1. BaSrTi2O6 (space group Imm2), +1.2% biaxial strain in the (010) plane: PBE lattice constant a 5.762 angstrom, length of lattice vector b 7.862 angstrom, lattice parameter c 5.801 angstrom, ρ_calc 5.266 g/cm³, average nearest-neighbor distance ⟨d_NN⟩ 2.051 angstrom, smallest first-neighbour distance of barium 2.774 angstrom
2. Na2GeO3 (sodium germanate) (space group Cmc2_1, orthorhombic), +2.25% equibiaxial strain in (001): PBEsol lattice constant a 11.14 angstrom, length of lattice vector b 6.409 angstrom, lattice parameter c 4.831 angstrom, ρ_calc 3.209 g/cm³, average nearest-neighbor distance ⟨d_NN⟩ 1.961 angstrom, smallest first-neighbour distance of oxygen 1.737 angstrom [experiment: Na2GeO3 (Cmc21): a = 10.845, b = 6.224, c = 4.918 Å (diffraction, on the paper's own axes); unstrained Na2GeO3 (orthorhombic, Cmc21): density = 3.31 g/cm³]